Task: estimate the PBEsol result for CaSSe2Sr2 [C2/c].
Answer: orientationally averaged electronic relative permittivity ε_r,∞ 5.363 and long-wavelength index of refraction (isotropic average) 2.316

Q: What does PBEsol give for NbS4Y [I4_1/a]?
A: The m_e* is 1.14 mₑ.

Task: estimate the TPSS result for molybdenum phosphide [P-6m2].
Answer: D(E) averaged from about 0.2 eV below to about 0.2 eV above E_F 0.392 states/eV per atom, average v_F 6.201 10⁵ m/s, Drude plasma energy ħω_p averaged over directions 5.455 eV, in-plane Drude plasma frequency 5.145 eV, Drude plasma energy ħω_p along the c axis 6.029 eV and bulk resistivity × MFP, directional mean 11.31 10⁻¹⁶ Ω m²

Q: What does r2SCAN give for 9R-barium ruthenate?
A: The lowest ω_opt(Γ) (< 0 if imaginary) is 70.22 1/cm.

Task: estimate the PBEsol result for BeHg4Se5 [I-4] (-2% biaxial strain in the (001) plane) (remark: without LO-TO splitting).
Answer: top zone-centre optical mode 459 1/cm

Q: What does PBEsol give for CdMgSSe [R3m] (-1.5% biaxial strain in the (0001) plane)?
A: The E(ε) − E(0) is 3.292 meV/atom and the mean in-plane stress σ_∥ (positive = tensile) is -1.397 GPa.

Q: What does r2SCAN give for CaNaS2Tl [C2/m]?
A: The ρ_calc is 4.265 g/cm^3, the mean nearest-neighbour (NN) spacing is 2.791 Å, the cell parameter a is 15.35 Å, the lattice constant b is 4.791 Å, the unit-cell parameter c is 8.228 Å and the interaxial angle β in the conventional cell is 121.4 deg.

Task: estimate the LDA result for YBiO2I2 [P4mm] (+3% biaxial strain in the (001) plane).
Answer: calculated bandgap energy 1.66 eV

Task: estimate the GLLB-SC result for gallium orthophosphate [I-4] (+1.5% uniaxial strain along [110], other dimensions held).
Answer: calculated bandgap energy 8.61 eV
In experiments on unstrained GaPO4 (P3121), the band gap is 7.1 eV.

Task: estimate the LDA result for AsCdCs [C2/m] (on the lattice of CsZnAs) (remark: doubtful: the gap is so narrow that the bands may be crossed or inverted).
Answer: calculated minimum vertical band gap 0.161 eV

Task: estimate the N12-SX result for cubic sodium antimonide [Fm-3m] (+2.25% biaxial strain in the (001) plane).
Answer: calculated bandgap energy 0.83 eV
In experiments on unstrained Na3Sb (α, P63/mmc), the band gap is 1.1 eV.

Task: estimate the MACE-MPA-0 (machine-learned potential) result for Ag2Cs2HfS4 [C222].
Answer: ΔH_f -1.07 eV per atom